Relaxed structures from a DFT study of interstitial Zn in ZrSiO4 (I41/amd)

They can include metastable forms and reference structures, such as a clean host or a free molecule. Learned potentials proposed many of the starting structures, and made any amorphous part.

A periodic cell (O168Si42ZnZr42), relaxed in r2SCAN with forces of up to 0.10 eV/Å left:
253
Lattice="-13.2452 0 5.988 -6.6226 -13.2452 0 3.3113 3.3113 14.9701" pbc="T T T"
O -4.527 -8.276 0.315
Si -3.315 -4.961 0.751
O -6.637 -12.813 1.169
O -6.623 -10.371 1.157
O -9.928 -12.813 1.82
O -3.312 -6.178 1.824
O -3.316 -3.743 1.823
Si -6.629 -11.587 2.233
Si -6.619 -4.97 2.231
Zr -3.322 -1.652 2.244
O -7.839 -8.274 2.653
O -5.403 -8.264 2.652
O -5.403 -1.66 2.669
O -1.236 -1.667 2.694
O -12.018 -11.598 3.315
O -7.844 -11.582 3.309
O -7.833 -4.969 3.3
O -5.4 -4.967 3.305
Zr -9.925 -11.595 3.745
Si -6.622 -8.262 3.725
Zr -9.926 -4.982 3.731
Zr -3.327 -4.961 3.735
Si -6.625 -1.659 3.738
O -9.926 -9.512 4.16
O -9.926 -7.081 4.158
O -3.294 -7.033 4.176
O -9.935 -2.892 4.176
O -3.315 -2.879 4.175
O -3.319 -0.441 4.173
O -13.243 -9.51 4.812
O -6.645 -9.474 4.8
O -13.246 -7.074 4.823
O -6.612 -7.047 4.797
O -6.62 -2.879 4.807
O -6.62 -0.441 4.809
O -0.027 -0.417 4.842
Zr -13.24 -11.598 5.233
Zr -6.597 -11.537 5.231
Si -9.925 -8.295 5.235
Zr -6.613 -4.965 5.221
Si -9.938 -1.668 5.246
Si -3.328 -1.659 5.243
Zr -13.244 -4.978 5.257
O -17.775 -11.595 5.649
O -11.151 -5.024 5.637
O -8.696 -5.022 5.617
O -15.333 -11.591 5.65
O -11.149 -11.6 5.662
O -8.708 -11.598 5.664
O -4.525 -4.969 5.656
O -2.095 -4.956 5.669
O -15.331 -8.278 6.308
O -11.147 -8.3 6.304
O -8.706 -8.294 6.307
O -4.521 -8.292 6.292
O -11.159 -1.67 6.315
O -8.707 -1.663 6.302
O -4.538 -1.663 6.322
O -2.096 -1.669 6.309
Si -16.554 -11.604 6.722
Si -9.927 -11.607 6.733
Zr -13.237 -8.288 6.729
Zr -6.612 -8.272 6.726
Si -9.917 -5.019 6.677
Si -3.321 -4.987 6.745
Zr -13.233 -1.657 6.734
Zr -6.639 -1.655 6.734
Zr -0.074 -1.566 6.818
O -13.232 -10.373 7.15
O -6.587 -6.189 7.141
O -6.602 -3.75 7.146
O -6.611 0.434 7.149
O -6.659 -10.338 7.174
O -13.241 -6.189 7.171
O -13.226 -3.748 7.176
O 0.016 0.476 7.189
O -9.905 -3.788 7.704
O -16.558 -10.364 7.779
O -9.933 -10.389 7.809
O -9.905 -6.229 7.764
O -3.301 -6.217 7.796
O -3.308 -3.758 7.806
O -9.931 0.435 7.793
O -3.306 0.416 7.804
Si -13.236 -11.593 8.221
Zr -3.306 -8.375 8.202
Zr -16.554 -8.265 8.217
Zr -9.922 -8.314 8.229
Si -13.228 -4.969 8.244
Si -6.572 -4.972 8.211
Si -6.627 -11.542 8.257
Zr -9.916 -1.7 8.263
Zr -3.35 -1.669 8.25
O -12.015 -8.276 8.644
O -5.396 -8.287 8.648
O -7.828 -1.66 8.63
O -14.454 -8.28 8.653
O -7.837 -8.263 8.66
O -5.41 -1.652 8.681
O -12.034 -1.623 8.668
O -1.235 -1.631 8.679
O -18.649 -11.583 9.283
O -14.465 -11.577 9.274
O -12.023 -11.6 9.298
O -14.458 -4.959 9.316
O -12.019 -4.988 9.328
O -7.79 -5.004 9.277
O -5.37 -4.961 9.296
O -1.234 1.661 9.314
O 1.195 1.699 9.345
Zr -9.848 -5.009 9.6
Zr -16.554 -11.519 9.681
Si -13.229 -8.288 9.716
Si -6.611 -8.275 9.725
Zr -3.292 -4.996 9.72
Si -6.648 -1.654 9.74
Si -13.257 -1.599 9.726
Zr -3.32 1.641 9.739
Si -0.014 -1.654 9.761
O -9.861 -3.011 9.954
O -16.567 -9.443 10.083
O -3.3 -7.064 10.146
O -9.916 -0.435 10.059
O -9.932 -9.515 10.158
O -9.945 -7.078 10.151
O -3.312 -2.887 10.155
O -3.32 -0.449 10.157
O -13.187 -9.485 10.8
O -6.628 -9.489 10.807
O -13.243 -7.068 10.796
O -6.601 -7.056 10.798
O -13.132 -2.857 10.798
O -6.637 -2.877 10.808
O -6.687 -0.432 10.809
O -0.005 -0.436 10.827
Zr -13.267 -11.564 11.218
Si -16.546 -8.276 11.21
Si -9.931 -8.291 11.226
Si -3.306 -8.278 11.217
Zr -13.318 -5.05 11.226
Zr -6.602 -4.967 11.222
Zn -11.165 -2.978 11.248
Si -3.323 -1.669 11.23
Zr 0.001 1.664 11.239
O -17.822 -11.379 11.632
O -15.275 -11.284 11.616
O -8.694 -5.012 11.635
O -4.523 -4.975 11.648
O -2.083 -4.976 11.646
O -11.153 -4.908 11.7
Si -9.829 -0.575 11.676
O -4.533 1.643 11.653
O -2.091 1.647 11.657
O 2.086 1.653 11.674
O -15.322 -8.288 12.278
O -11.147 -8.272 12.304
O -8.709 -8.287 12.297
O -4.524 -8.286 12.293
O -4.546 -1.655 12.296
O -2.101 -1.665 12.302
O -8.733 -1.593 12.376
O -11.159 -1.445 12.358
Si -9.905 1.483 12.65
Zr -13.238 -8.304 12.734
Zr -6.615 -8.28 12.719
Si -9.87 -4.993 12.738
Si -3.304 -4.974 12.718
Zr -6.649 -1.656 12.737
Zr -0.008 -1.658 12.743
Si -3.315 1.647 12.722
O -13.248 -6.176 13.137
O -6.617 -6.189 13.147
O -13.224 -3.723 13.13
O -6.631 -3.75 13.149
O -13.189 -10.359 13.172
O -6.622 -10.37 13.155
O -6.675 0.445 13.153
O 0.001 0.432 13.163
O -16.542 -10.451 13.771
O -9.934 -10.379 13.795
O -9.915 -6.204 13.8
O -3.304 -6.193 13.789
O -3.309 -3.752 13.787
O -9.919 -3.745 13.782
O -3.309 0.429 13.796
O -9.964 0.452 14.027
Zr -9.926 -8.299 14.22
Zr -3.307 -8.288 14.21
Si -6.621 -4.971 14.219
Si -13.229 -4.947 14.209
Zr -3.317 -1.66 14.213
Si -6.62 1.658 14.232
Si 0.005 1.656 14.227
Zr -9.916 -1.658 14.348
O -14.456 -8.295 14.635
O -12.018 -8.265 14.649
O -7.839 -8.284 14.644
O -5.4 -8.282 14.64
O -5.402 -1.651 14.645
O -1.221 -1.658 14.647
O -12.046 -1.669 14.674
O -7.838 -1.68 14.691
O -14.449 -4.95 15.279
O -12.01 -4.964 15.281
O -7.843 -4.971 15.29
O -5.401 -4.97 15.288
O -5.391 1.631 15.294
O -7.82 1.674 15.326
O -1.217 1.659 15.297
O 1.223 1.654 15.303
Si -13.242 -8.282 15.717
Si -6.617 -8.283 15.714
Zr -9.928 -4.993 15.73
Zr -3.309 -4.971 15.703
Si -6.602 -1.663 15.735
Zr -3.312 1.648 15.716
Zr -9.935 1.663 15.734
O -16.554 -9.495 16.13
O -9.928 -9.505 16.14
O -9.927 -7.069 16.143
O -3.308 -2.877 16.129
O -3.302 -0.439 16.134
O -9.943 -2.903 16.177
O -9.939 -0.464 16.226
O -13.23 -9.499 16.792
O -13.249 -7.057 16.783
O -6.621 -7.063 16.784
O -13.262 -2.881 16.804
O -6.602 -2.887 16.798
O -6.614 -0.445 16.804
Si -9.928 -8.289 17.216
Zr -13.242 -4.975 17.213
Zr -6.616 -4.979 17.214
Zr -6.625 1.651 17.223
Si -9.94 -1.691 17.266
O -11.151 -4.98 17.64
O -8.712 -4.979 17.642
O -4.53 1.651 17.636
O -8.707 1.649 17.66
O -15.333 -8.29 18.279
O -11.15 -8.285 18.282
O -11.163 -1.697 18.326
O -8.712 -1.699 18.314
Zr -13.244 -8.29 18.707
Si -9.931 -4.978 18.715
Si -9.932 1.643 18.721
O -13.239 -6.192 19.131
O -13.242 -3.754 19.136
O -6.622 2.864 19.14
O -9.934 0.421 19.793
O -9.931 2.863 19.794
Si -13.239 -4.974 20.205
O -12.025 -1.655 20.649

A periodic cell (O64Si16ZnZr16), relaxed in r2SCAN with forces of up to 0.27 eV/Å left:
97
Lattice="6.6226 -6.6226 5.988 6.6226 6.6226 5.988 -6.6226 -6.6226 5.988" pbc="T T T"
O -1.225 -1.782 2.707
O 1.238 -1.58 2.656
Si 0.019 -1.649 3.739
Zr 3.287 1.681 3.754
O 3.336 -0.422 4.135
O 3.309 -2.85 4.169
O 0.089 -2.862 4.818
O -0.041 -0.421 4.807
Zr 0.078 -4.96 5.212
Si 3.321 -1.622 5.24
O 4.487 -4.916 5.626
O -1.944 -4.845 5.642
O -4.344 -4.715 5.648
O 2.087 1.645 5.641
O 2.101 -4.953 5.671
O 4.517 1.666 5.663
O 2.104 -1.612 6.313
O 4.54 -1.635 6.311
Zn -4.948 -6.438 6.674
Si -3.107 -4.773 6.719
Zr 0.006 -1.654 6.732
Zr 6.635 -1.667 6.746
Si 3.296 1.66 6.733
Zr 6.521 5.003 6.741
Si 3.31 -4.96 6.751
O 6.664 2.868 7.142
O 0.011 -6.185 7.174
O 6.637 -3.782 7.176
O 0.032 -3.734 7.18
O 6.634 0.426 7.159
O 5.889 -6.179 7.379
O -3.237 -6.127 7.685
O 3.214 -6.161 7.835
O 3.322 -3.728 7.799
O 3.311 0.444 7.812
O 3.269 2.882 7.802
O -3.208 -3.681 7.873
Zr 3.324 -8.251 8.242
Si -0.003 -4.962 8.24
Zr 3.312 -1.646 8.234
Si 6.644 1.66 8.216
Zr -3.249 -8.353 8.261
Si 6.466 -4.972 8.276
O -1.232 -1.682 8.623
O -1.2 -8.291 8.686
O 1.237 -8.279 8.681
O 5.406 -1.661 8.671
O 7.846 -1.662 8.658
O 1.22 -1.634 8.688
O 7.803 -5.081 9.222
O -1.247 -4.988 9.294
O 1.198 -4.941 9.332
O 5.422 1.669 9.278
O 7.865 1.655 9.293
O 5.369 -4.751 9.443
Zr 3.288 -4.952 9.748
Si -0.039 -1.669 9.721
Si 6.633 -1.658 9.741
Zr 3.344 1.706 9.706
Zr 9.952 1.658 9.747
Si 0.026 -8.287 9.759
O 3.325 -9.458 10.128
O 3.344 -2.867 10.12
O 3.338 -7.029 10.166
O 9.896 -2.871 10.179
O 3.336 -0.405 10.228
O 9.921 -0.431 10.161
O 0.022 -9.497 10.834
O 0.013 -7.056 10.815
O -0.04 -2.886 10.789
O 6.687 -2.864 10.828
O -0.192 -0.45 10.769
O 6.628 -0.425 10.795
Si 3.324 -8.258 11.223
Zr -0.009 -4.955 11.237
Si 3.395 -1.696 11.218
Si 9.898 -1.646 11.237
Zr -0.063 -11.618 11.295
Zr 6.602 -4.955 11.252
O 2.097 -4.953 11.656
O 4.533 -4.959 11.709
O 2.108 -8.265 12.302
O 4.543 -8.279 12.289
O 2.182 -1.815 12.296
O 4.592 -1.693 12.311
O 11.09 -1.665 12.324
O 8.692 -1.626 12.311
Si 3.302 -4.964 12.741
Zr 6.657 -1.652 12.744
O 6.644 -6.191 13.16
O 6.663 -3.752 13.18
O 3.291 -6.18 13.807
O 3.318 -3.757 13.832
Zr 3.31 -8.23 14.233
Si 6.647 -4.98 14.25
O 5.391 -4.967 15.274
O 7.852 -5.006 15.343

A periodic cell (O168Si42ZnZr42), relaxed in r2SCAN:
253
Lattice="-13.2452 0 5.988 -6.6226 -13.2452 0 3.3113 3.3113 14.9701" pbc="T T T"
O -4.515 -8.271 0.326
Si -3.312 -4.941 0.746
O -6.625 -10.405 1.172
O -7.37 -12.799 1.364
O -10.047 -12.797 1.839
O -3.299 -6.162 1.82
O -3.335 -3.734 1.829
Si -6.62 -4.973 2.245
Zr -3.332 -1.642 2.248
Si -6.779 -11.604 2.267
O -7.834 -8.296 2.675
O -5.395 -8.278 2.667
O -1.246 -1.778 2.703
O -5.417 -1.657 2.668
O -12.031 -11.566 3.314
O -7.839 -4.974 3.317
O -5.401 -4.971 3.32
O -7.877 -11.392 3.446
Si -6.611 -8.278 3.745
Zr -9.929 -4.982 3.732
Zr -3.308 -4.943 3.747
Si -6.629 -1.652 3.743
Zr -9.944 -11.579 3.757
O -9.869 -2.888 4.121
O -9.962 -9.494 4.172
O -9.924 -7.06 4.167
O -3.31 -7.044 4.175
O -3.337 -2.871 4.178
O -3.29 -0.427 4.172
O -13.219 -9.484 4.812
O -6.567 -9.482 4.834
O -6.624 -7.052 4.812
O -13.238 -7.047 4.815
O -6.616 -2.873 4.814
O -6.608 -0.431 4.814
O -0.042 -0.43 4.795
Zr -13.181 -11.578 5.217
Zr -6.644 -11.58 5.248
Si -9.935 -8.277 5.242
Zr -13.241 -4.954 5.248
Zr -6.614 -4.965 5.241
Si -9.853 -1.716 5.226
Si -3.297 -1.649 5.242
O -15.203 -11.491 5.642
O -11.133 -11.59 5.672
O -8.709 -11.6 5.709
O -17.601 -11.324 5.65
O -11.139 -4.969 5.661
O -8.703 -4.966 5.669
O -4.525 -4.968 5.67
O -2.087 -4.956 5.669
O -15.327 -8.268 6.308
O -11.149 -8.269 6.32
O -8.711 -8.291 6.307
O -4.531 -8.248 6.33
O -11.067 -1.841 6.306
O -8.659 -1.691 6.32
O -2.079 -1.666 6.312
O -4.513 -1.642 6.318
Zn -11.576 0.174 6.621
Si -16.365 -11.398 6.723
Zr -13.237 -8.27 6.738
Zr -6.621 -8.272 6.739
Si -9.924 -4.986 6.735
Si -3.307 -4.966 6.744
Zr -6.582 -1.651 6.741
Zr -13.369 -1.628 6.734
Si -9.929 -11.597 6.763
O -13.222 -10.36 7.175
O -6.629 -10.367 7.163
O -13.243 -6.187 7.166
O -6.622 -6.183 7.163
O -13.217 -3.753 7.152
O -6.607 -3.743 7.168
O -6.604 0.439 7.164
O -0.001 0.436 7.159
O -9.88 0.491 7.681
O -9.95 -10.374 7.825
O -9.929 -6.201 7.809
O -3.304 -6.184 7.819
O -9.9 -3.781 7.834
O -3.309 -3.747 7.816
O -3.326 0.428 7.828
O -16.444 -10.302 7.879
Si -13.244 -11.588 8.237
Si -6.638 -11.589 8.23
Zr -9.935 -8.287 8.236
Zr -3.317 -8.274 8.249
Si -13.237 -4.959 8.232
Si -6.614 -4.965 8.237
Zr -9.882 -1.74 8.249
Zr -3.295 -1.664 8.244
Zr -16.549 -8.218 8.252
O -12.021 -1.6 8.637
O -14.463 -8.258 8.665
O -12.023 -8.272 8.666
O -7.848 -8.278 8.655
O -5.407 -8.272 8.666
O -7.825 -1.657 8.668
O -5.388 -1.656 8.666
O -1.212 -1.655 8.655
O -18.694 -11.681 9.227
O -14.481 -11.606 9.298
O -12.038 -11.59 9.322
O -14.457 -4.954 9.309
O -12.017 -4.97 9.307
O -7.837 -4.965 9.307
O -5.396 -4.972 9.312
O -1.235 1.653 9.303
O 1.206 1.66 9.294
Zr -16.583 -11.565 9.739
Si -13.244 -8.271 9.735
Si -6.632 -8.277 9.73
Zr -9.928 -4.991 9.742
Zr -3.304 -4.975 9.741
Si -13.242 -1.66 9.719
Si -6.603 -1.655 9.74
Si 0.008 -1.65 9.726
Zr -3.326 1.649 9.744
O -9.928 -2.869 10.149
O -9.92 -0.432 10.107
O -16.579 -9.486 10.182
O -9.946 -9.503 10.16
O -9.938 -7.065 10.157
O -3.286 -7.068 10.174
O -3.302 -2.882 10.161
O -3.309 -0.443 10.163
O -13.259 -9.496 10.802
O -6.642 -9.5 10.795
O -13.244 -7.054 10.81
O -6.643 -7.056 10.798
O -13.193 -2.869 10.807
O -6.614 -2.876 10.807
O -6.615 -0.434 10.807
O -0.005 -0.431 10.795
Zr -13.259 -11.588 11.229
Si -16.563 -8.26 11.242
Si -9.949 -8.285 11.229
Zr -13.241 -4.961 11.228
Zr -6.617 -4.968 11.229
Si -3.307 -1.663 11.234
Si -9.928 -1.632 11.212
Zr -0.023 1.66 11.218
Si -3.305 -8.291 11.252
O -17.785 -11.591 11.628
O -15.357 -11.587 11.64
O -8.715 -4.962 11.648
O 2.064 1.601 11.607
O -11.15 -4.967 11.65
O -4.524 -4.976 11.659
O -2.084 -4.968 11.659
O -4.553 1.652 11.656
O -2.116 1.651 11.653
O -15.34 -8.265 12.307
O -11.17 -8.277 12.298
O -8.733 -8.278 12.3
O -4.559 -8.273 12.278
O -4.529 -1.662 12.302
O -2.089 -1.658 12.306
O -11.148 -1.624 12.281
O -8.711 -1.639 12.285
Si -16.573 -11.583 12.719
Zr -13.255 -8.274 12.729
Zr -6.644 -8.27 12.716
Si -9.932 -4.962 12.724
Si -3.304 -4.976 12.733
Zr -13.238 -1.652 12.715
Zr -6.618 -1.655 12.725
Zr 0.004 -1.641 12.721
Si -3.335 1.652 12.729
O -6.666 -10.366 13.138
O -6.642 -6.173 13.136
O -13.237 -3.743 13.149
O -0.03 0.444 13.141
O -13.268 -10.369 13.151
O -13.245 -6.184 13.153
O -6.619 -3.742 13.15
O -6.644 0.439 13.152
O -16.575 -10.363 13.787
O -9.967 -10.37 13.794
O -9.939 -6.18 13.796
O -3.299 -6.187 13.812
O -3.306 -3.75 13.801
O -9.932 -3.737 13.788
O -9.946 0.443 13.788
O -3.339 0.433 13.799
Zr -9.948 -8.277 14.218
Si -13.242 -4.962 14.222
Si -6.62 -4.965 14.22
Zr -3.31 -1.66 14.226
Zr -9.93 -1.648 14.215
Si -6.647 1.658 14.224
Si -0.063 1.664 14.212
Zr -3.415 -8.3 14.264
O -7.885 -8.271 14.65
O -5.488 -8.223 14.594
O -12.019 -1.651 14.639
O -7.843 -1.661 14.638
O -5.404 -1.657 14.644
O -1.221 -1.642 14.649
O -14.473 -8.286 14.651
O -12.037 -8.281 14.651
O -14.46 -4.961 15.296
O -12.022 -4.962 15.294
O -7.839 -4.964 15.292
O -5.399 -4.972 15.293
O 1.126 1.645 15.312
O -7.863 1.659 15.301
O -5.43 1.66 15.3
O -1.281 1.658 15.28
Si -13.256 -8.284 15.722
Si -6.662 -8.281 15.721
Zr -9.93 -4.96 15.716
Zr -3.301 -4.983 15.715
Si -6.625 -1.657 15.713
Zr -9.956 1.657 15.715
Zr -3.338 1.657 15.723
O -9.943 -9.495 16.139
O -9.939 -7.05 16.138
O -9.928 -2.869 16.137
O -3.306 -2.884 16.144
O -9.922 -0.436 16.134
O -3.323 -0.439 16.147
O -16.558 -9.503 16.152
O -13.257 -9.498 16.805
O -13.255 -7.059 16.79
O -6.62 -7.057 16.79
O -13.237 -2.868 16.787
O -6.619 -2.876 16.787
O -6.635 -0.434 16.777
Si -9.935 -8.272 17.203
Zr -6.616 -4.974 17.214
Zr -13.235 -4.949 17.212
Si -9.93 -1.651 17.213
Zr -6.646 1.656 17.213
O -11.141 -4.952 17.635
O -8.706 -4.953 17.633
O -4.548 1.675 17.649
O -8.735 1.669 17.671
O -15.343 -8.32 18.332
O -11.153 -8.28 18.269
O -11.152 -1.652 18.281
O -8.709 -1.648 18.286
Zr -13.226 -8.239 18.696
Si -9.922 -4.953 18.71
Si -9.996 1.637 18.703
O -13.2 -6.142 19.102
O -13.244 -3.72 19.139
O -6.629 2.892 19.216
O -10.167 2.858 19.741
O -9.971 0.424 19.778
Si -13.234 -4.943 20.203
O -12.025 -1.633 20.635

A periodic cell (O64Si16ZnZr16, charge -2), relaxed in r2SCAN with forces of up to 0.19 eV/Å left:
97
Lattice="6.6226 -6.6226 5.988 6.6226 6.6226 5.988 -6.6226 -6.6226 5.988" pbc="T T T"
O -1.208 -1.647 2.62
O 1.229 -1.632 2.684
Si -0.022 -1.686 3.716
Zr 3.281 1.601 3.824
O 3.378 -2.952 4.039
O 3.566 -0.6 4.099
O 0.011 -2.917 4.781
O -0.158 -0.498 4.81
Zr 0.023 -5.01 5.224
Si 3.29 -1.902 5.297
O 2.072 -5.174 5.598
Zn 1.918 -0.125 5.555
O -4.551 -4.97 5.657
O -2.099 -5.004 5.651
O 4.494 -4.83 5.651
O 4.529 1.673 5.678
O 4.577 -1.638 6.312
O 2.507 -2.958 6.404
Si -3.322 -4.973 6.728
Si 3.224 -4.656 6.716
Zr -0.011 -1.755 6.706
Zr 6.638 -1.637 6.714
Zr 6.652 4.987 6.713
Si 3.314 1.867 6.759
O 6.62 -6.165 7.137
O -0.05 -3.808 7.144
O 6.627 0.453 7.122
O 6.621 2.896 7.142
O -0.006 -6.228 7.173
O 6.612 -3.723 7.154
O -3.304 -3.719 7.746
O -3.327 -6.18 7.813
O 3.248 -6.041 7.756
O 3.229 0.563 7.761
O 3.501 2.996 7.908
O 3.74 -3.78 8.067
Zr -3.252 -8.287 8.238
Zr 3.331 -8.129 8.185
Si -0.004 -5.009 8.239
Si 6.633 -4.947 8.222
Zr 3.375 -1.713 8.202
Si 6.618 1.664 8.202
O -1.149 -8.314 8.601
O 1.268 -8.298 8.643
O -1.157 -1.659 8.616
O 1.27 -1.701 8.572
O 5.437 -1.583 8.645
O 7.87 -1.634 8.642
O -1.203 -5.003 9.326
O 1.242 -4.925 9.278
O 7.882 -4.862 9.251
O 5.42 1.624 9.293
O 7.846 1.654 9.253
O 5.486 -5.05 9.354
Si 0.036 -8.281 9.702
Zr 3.386 -4.957 9.741
Si 0.064 -1.653 9.685
Si 6.652 -1.63 9.71
Zr 9.926 1.609 9.703
Zr 3.318 1.696 9.718
O 3.335 -7.056 10.125
O 10.043 -2.848 10.079
O 10.002 -0.455 10.108
O 3.309 -0.415 10.112
O 3.329 -9.492 10.196
O 3.304 -2.849 10.204
O 0.059 -0.425 10.749
O 0.011 -9.487 10.788
O 0.049 -7.054 10.764
O 0.049 -2.859 10.774
O 6.624 -2.835 10.78
O 6.632 -0.425 10.785
Zr -0.036 -11.572 11.216
Si 3.326 -8.261 11.22
Zr 0.008 -4.963 11.195
Zr 6.722 -4.929 11.211
Si 9.962 -1.662 11.192
Si 3.321 -1.601 11.224
O 2.086 -4.981 11.64
O 4.547 -5.008 11.639
O 8.762 -4.172 11.805
O 4.543 -8.269 12.302
O 2.102 -8.233 12.28
O 2.098 -1.599 12.294
O 4.55 -1.598 12.284
O 11.189 -1.625 12.258
O 8.75 -1.543 12.272
Si 3.323 -4.983 12.694
Zr 6.655 -1.676 12.697
O 6.684 -6.21 13.145
O 6.53 -3.743 13.159
O 3.317 -3.754 13.738
O 3.318 -6.199 13.772
Zr 3.346 -8.301 14.21
Si 6.619 -4.976 14.204
O 5.407 -5.028 15.284
O 7.837 -4.898 15.278

A periodic cell (O64Si16ZnZr16, charge -2), relaxed in r2SCAN with forces of up to 0.23 eV/Å left:
97
Lattice="6.6226 -6.6226 5.988 6.6226 6.6226 5.988 -6.6226 -6.6226 5.988" pbc="T T T"
O 1.198 -1.688 2.686
O -1.194 -2.522 2.811
Zr 3.314 1.629 3.722
Si -0.039 -1.87 3.751
O 3.299 -0.463 4.13
O 3.296 -2.902 4.151
O -0.088 -0.569 4.783
O 0.155 -2.995 4.92
Zr 0.003 -5.117 5.194
Si 3.292 -1.672 5.212
O 2.089 -4.991 5.625
O -4.475 -4.941 5.617
O 2.118 1.559 5.649
O -2.057 -4.958 5.656
O 4.529 -4.995 5.67
O 4.55 1.634 5.653
O 4.523 -1.656 6.26
O 2.097 -1.643 6.306
Si -3.288 -4.974 6.715
Si 3.286 -4.949 6.71
Zr -0.008 -1.706 6.723
Zr 6.599 -1.617 6.719
Si 3.329 1.615 6.717
Zr 6.592 5.003 6.816
O 6.653 -3.678 7.045
O 0.017 -6.202 7.136
O 6.849 -6.028 7.092
O 6.668 0.447 7.112
O 6.744 2.832 7.085
O 0.009 -3.768 7.198
O -3.276 -6.203 7.775
O 3.195 -6.141 7.806
O -3.309 -3.768 7.803
O 3.317 -3.721 7.777
O 3.315 0.416 7.796
O 3.284 2.821 7.786
Zr -3.32 -8.295 8.205
Zr 3.401 -8.34 8.224
Si 0.01 -4.996 8.229
Zr 3.32 -1.621 8.217
Si 6.638 1.652 8.204
Si 6.578 -4.73 8.301
O -1.236 -8.272 8.65
O 1.223 -8.256 8.647
Zn 5.226 -6.51 8.58
O 7.795 -1.803 8.644
O 1.201 -1.63 8.647
O 5.37 -1.469 8.59
O -1.251 -1.666 8.656
O -1.215 -5.023 9.29
O 1.233 -4.986 9.303
O 7.871 -4.977 9.313
O 5.425 1.515 9.283
O 7.861 1.615 9.278
O 5.784 -3.679 9.428
Si 0 -8.276 9.704
Zr 3.314 -4.872 9.71
Si 6.526 -1.978 9.714
Si -0.02 -1.662 9.725
Zr 9.95 1.629 9.709
Zr 3.332 1.669 9.713
O 3.244 -2.821 10.137
O 9.921 -0.466 10.133
O 3.197 -9.508 10.172
O 3.365 -7.05 10.155
O 9.918 -2.906 10.157
O 3.297 -0.401 10.172
O -0.003 -2.914 10.744
O -0.007 -9.502 10.752
O 0 -7.055 10.778
O 6.536 -0.601 10.767
O -0.026 -0.453 10.809
O 7.064 -2.856 11.056
Zr 0.048 -11.589 11.236
Si 3.291 -8.278 11.221
Zr 0.034 -4.954 11.217
Zr 6.677 -4.926 11.212
Si 9.936 -1.679 11.223
Si 3.297 -1.623 11.234
O 2.15 -4.977 11.61
O 4.572 -4.933 11.582
O 4.512 -8.356 12.287
O 2.079 -8.225 12.299
O 11.184 -1.75 12.255
O 4.541 -1.718 12.271
O 2.1 -1.625 12.322
O 8.792 -1.574 12.357
Si 3.361 -4.98 12.686
Zr 6.69 -1.68 12.731
O 6.612 -6.219 13.116
O 6.606 -3.783 13.199
O 3.354 -6.207 13.753
O 3.344 -3.773 13.774
Zr 3.263 -8.306 14.212
Si 6.621 -5.029 14.222
O 5.397 -5.028 15.29
O 7.85 -5.032 15.282

A periodic cell (O64Si16ZnZr16, charge -4), relaxed in r2SCAN with forces of up to 0.19 eV/Å left:
97
Lattice="6.6226 -6.6226 5.988 6.6226 6.6226 5.988 -6.6226 -6.6226 5.988" pbc="T T T"
O 1.194 -1.673 2.701
O -1.216 -1.597 2.65
Zr 3.303 1.655 3.717
Si -0.031 -1.624 3.754
O 3.284 -2.88 4.161
O 3.263 -0.435 4.208
O -0.056 -2.842 4.823
O 0.041 -0.393 4.808
Zr 0.003 -4.939 5.233
Si 3.278 -1.671 5.248
O 4.478 -4.937 5.647
O 2.053 1.727 5.641
O -1.976 -5.101 5.711
O 2.055 -4.896 5.685
O 4.498 1.702 5.657
O 2.042 -1.696 6.297
O 4.495 -1.69 6.302
Si -3.358 -5.213 6.628
Si 3.284 -4.927 6.741
Zr 6.688 -1.684 6.713
Si 3.27 1.693 6.727
Zr 6.609 4.954 6.732
Zr -0.023 -1.628 6.757
O 0.034 -6.18 7.176
O 6.628 -6.192 7.198
O 6.142 -3.779 7.238
O -0.005 -3.734 7.184
O 6.561 0.483 7.162
O 6.576 2.903 7.169
O 3.225 0.424 7.7
O 3.295 -6.161 7.771
O 3.275 2.891 7.81
O -3.339 -6.263 7.91
O -3.143 -3.944 7.867
O 3.264 -3.74 7.851
Zr -3.366 -8.324 8.233
Zr 3.289 -8.239 8.229
Si -0.008 -4.96 8.243
Zr 3.36 -1.632 8.213
Si 6.599 1.683 8.234
Si 6.514 -4.951 8.255
O -1.268 -8.277 8.613
O -1.247 -1.674 8.62
O 5.464 -1.684 8.592
O 1.164 -8.233 8.655
O 1.199 -1.595 8.687
O 7.869 -1.645 8.673
O -1.209 -4.999 9.325
O 1.207 -4.961 9.32
O 7.783 -4.872 9.269
O 5.404 1.736 9.318
O 7.835 1.678 9.285
O 5.359 -5.037 9.396
Si -0.072 -8.253 9.707
Si -0.054 -1.672 9.716
Si 6.621 -1.642 9.707
Zr 9.945 1.618 9.736
Zr 3.275 -4.87 9.774
Zr 3.333 1.641 9.846
O 3.72 -0.465 9.875
O 3.362 -9.342 10.044
O 3.331 -6.975 10.073
O 9.906 -2.865 10.127
O 3.213 -2.731 10.189
O 9.892 -0.367 10.26
O -0.082 -9.484 10.745
O -0.134 -7.026 10.754
O -0.057 -2.906 10.772
O 6.555 -2.852 10.802
O -0.083 -0.484 10.822
O 6.633 -0.422 10.779
Zr -0.028 -4.981 11.246
Zr 6.606 -4.945 11.239
Si 9.893 -1.657 11.206
Si 3.193 -1.347 11.216
Zr -0.048 -11.621 11.305
Si 3.226 -8.168 11.259
O 2.475 0.325 11.534
O 4.51 -4.954 11.689
O 2.074 -4.837 11.673
Zn 2.011 -10.059 12.124
O 4.588 -8.086 12.217
O 2.062 -7.412 12.195
O 8.66 -1.68 12.279
O 11.113 -1.686 12.294
O 4.458 -1.52 12.291
O 2.037 -1.866 12.351
Zr 6.563 -1.624 12.705
Si 3.283 -4.99 12.756
O 6.66 -6.14 13.172
O 6.628 -3.719 13.182
O 3.327 -3.765 13.822
O 3.383 -6.16 13.877
Zr 3.24 -8.402 13.982
Si 6.656 -4.937 14.268
O 5.418 -4.944 15.303
O 7.862 -4.956 15.368
